With DFT (r2SCAN), we obtain for Cu<sub>4</sub>Y<sub>3</sub>Si<sub>2</sub>(110) surface (space group #12) (slab thickness = 7.6 Å) a mean distance to the nearest neighbour of 2.539 Å, a distance between the film's outermost nuclei of 6.259 Å and a shortest distance between two atoms of 2.298 Å.
Calculations on OsNaO<sub>3</sub>(100) surface (space group #62) (slab thickness = 10.7 Å) with r2SCAN+rVV10 yield a computed band gap of 0.00 eV. Experimentally, bulk OsNaO3 (Pnma) has a band gap of 0.1 eV (extrapolated to 0 K, by optical conductivity).
With DFT (PBEsol), we obtain for CsLi5Bi2 (space group P3m1) a density of 4.335 g/cm³, a mean distance to the nearest neighbour of 2.880 Å, a lattice constant a of 4.829 Å, a lattice constant c of 11.11 Å and a mean distance from Li to its 6 nearest neighbours of 2.932 Å.
Calculations on the (110) surface of Sr2Zr3O8 (space group C2/m) (16.9 Å film) with DFT (PBEsol) yield a surface energy of 1.01 J/m².
Calculations on Ni<sub>4</sub>Co(110) surface (space group #87) (slab thickness = 3.9 Å) with DFT (PBEsol) yield a surface energy of 2.92 J/m².
Calculations on Cu<sub>2</sub>Ag<sub>5</sub> (space group #166) with PET-OMat-S (machine-learned potential) (remark: without LO-TO splitting) yield a top optical phonon of 223 cm⁻¹.
Calculations on a neutral Ni-on-Pd antisite in ScPdNi4 (space group F-43m) (24-atom cell, from the pure elements) with DFT (r2SCAN) yield a defect formation energy of 0.88 eV.
Calculations on AgRhSr<sub>4</sub>(001) surface (space group #15) (slab thickness = 11.5 Å) with DFT (PBEsol) yield a surface energy of 0.56 J/m².
Calculations on CuNi<sub>3</sub>Ca<sub>2</sub>Si<sub>2</sub>(11-20) surface (space group #156) (slab thickness = 6.0 Å) with DFT (r2SCAN) yield a work function of 3.80 eV.
Calculations on ZrTaCo3Ni (space group R3m) with DFT (LDA) (remark: doubtful: the average over energy may be far from the value at the Fermi level itself, and can even change the other way) yield a density of states within about 0.4 eV of the Fermi level of 1.288 states/eV per atom.
Calculations on Ta substituting for Zr (Ta<sub>Zr</sub>) in Mo<sub>2</sub>ZrO<sub>8</sub> (space group #12) (on 1 of 4 sublattice sites) with hybrid DFT (HSE06) (remark: doubtful: it includes the strain energy of another functional's geometry) yield a substitution energy of 2.65 eV.
Calculations on the (110) surface of Ag4Cu (space group Pmmm) (6.8 Å film) with EAM (force field) yield a surface energy of 0.88 J/m².